Computed values

Calculations on CrSb (chromium antimonide) [P6$_3$/mmc, No. 194] (at a pressure of 10 GPa) with GGA-PBEsol yield a density of states within about 0.2 eV of the Fermi energy of 0.592 states/eV per atom, an average band velocity magnitude at E$_F$ of 4.142 10⁵ m/s, a spin polarization around the Fermi energy of 19.18 % and a largest on-site spin moment of 2.344 μB. When CrSb (P63/mmc) is measured, the ordered moment is 2.48 μB (for Cr, give or take 0.13, at 1.5 K, by neutron diffraction, on a single crystal).

Calculations on ordered MnHg$_{0.5}$Cd$_{0.5}$ [Fm$\bar{3}$m, No. 225] (under uniaxial strain of +2.4% in the [111] direction, other dimensions fixed) with LDA yield a density of states within about 0.2 eV of the Fermi energy of 0.558 states/eV per atom, an average band velocity magnitude at E$_F$ of 4.572 10⁵ m/s and a largest on-site spin moment of 4.147 μB.

With GGA-PBE, we obtain for YNi$_2$B$_2$C (yttrium nickel borocarbide) [I4/mmm, No. 139] (ε$_{biax}$ = +3% in the (110) plane) a density of states within about 0.2 eV of the Fermi energy of 0.514 states/eV per atom, a ΔE vs. the undeformed cell of 20.85 meV per atom and an average in-plane stress (tensile positive) of 10.37 GPa.

Calculations on γ'-molybdenum monocarbide with GGA-PBE yield a density of states within about 0.2 eV of the Fermi energy of 0.339 states/eV per atom.

Calculations on InCoO$_3$ [P4mm, No. 99] (at a pressure of 6 GPa) with r²SCAN (remark: doubtful) yield a density of states within about 0.2 eV of the Fermi energy of 0.192 states/eV per atom.

With GGA-PBEsol, we obtain for Bi (bismuth) [P4/nmm, No. 129] (at a pressure of 2 GPa) a density of states within about 0.2 eV of the Fermi energy of 0.541 states/eV per atom.

With GGA-PBEsol, we obtain for hcp metallic lead a density of states within about 0.2 eV of the Fermi energy of 0.562 states/eV per atom, a Hill-averaged shear modulus G$_H$ of 10.99 GPa, an E$_{VRH}$ of 30.56 GPa, an elastic stiffness c11 of 68.31 GPa, an elastic stiffness c12 of 42.75 GPa and an elastic stiffness c13 of 34.36 GPa. Measurements on Pb (fcc, Fm-3m) find a shear modulus of 5.5 GPa and a Young's modulus of 16 GPa (298 K).

Calculations on Nb$_2$CN [P4/nmm, No. 129] (uniaxial strain ∥ [001]: -0.8%) with GGA-PBE yield a density of states within about 0.2 eV of the Fermi energy of 0.420 states/eV per atom, a ΔE vs. the undeformed cell of 1.477 meV per atom and a σ (uniaxial, tension positive) of -5.050 GPa.

Calculations on Co$_2$NiAl$_6$ [P$\bar{3}$m1, No. 164] with GGA-PBE yield a density of states within about 0.2 eV of the Fermi energy of 0.592 states/eV per atom.

With LAK, we obtain for BaSrHgAs$_2$ [P3m1, No. 156] (remark: doubtful) a density of states within about 0.2 eV of the Fermi energy of 0.066 states/eV per atom.

Calculations on NiCuAl [F-43m] (on the lattice of RuCuAl) with GGA-PBEsol yield a density of states within about 0.2 eV of the Fermi energy of 0.566 states/eV per atom, an average band velocity magnitude at E$_F$ of 6.873 10⁵ m/s and a largest on-site spin moment of 0.000 μB.

Calculations on WTaO4 [I-4m2] (at 12 GPa, started as I-4m2) with r²SCAN yield a density of states within about 0.2 eV of the Fermi energy of 0.196 states/eV per atom.

With RPBE, we obtain for bcc indium a density of states within about 0.2 eV of the Fermi energy of 0.485 states/eV per atom and an average band velocity magnitude at E$_F$ of 14.25 10⁵ m/s.

With GGA-PBEsol, we obtain for ordered InP$_{0.5}$Sb$_{0.5}$ [R$\bar{3}$m, No. 166] (ε$_{biax}$ = +1% in the (0001) plane) a density of states within about 0.2 eV of the Fermi energy of 0.484 states/eV per atom, an average band velocity magnitude at E$_F$ of 7.881 10⁵ m/s, a ΔE vs. the undeformed cell of 0.999 meV per atom and an average in-plane stress (tensile positive) of 0.906 GPa.

Calculations on Ni$_5$AuSn$_2$ [Amm2, No. 38] (uniaxial strain ∥ [010]: -3%) with PBEsol+SOC yield a density of states within about 0.2 eV of the Fermi energy of 0.555 states/eV per atom.

Calculations on Fe$_2$CoNi$_5$ [Pmmm, No. 47] (ε$_{biax}$ = -1.6% in the (100) plane) with GGA-PBE yield a density of states within about 0.2 eV of the Fermi energy of 0.656 states/eV per atom, a spin polarization around the Fermi energy of -55.07 % and a largest on-site spin moment of 2.764 μB.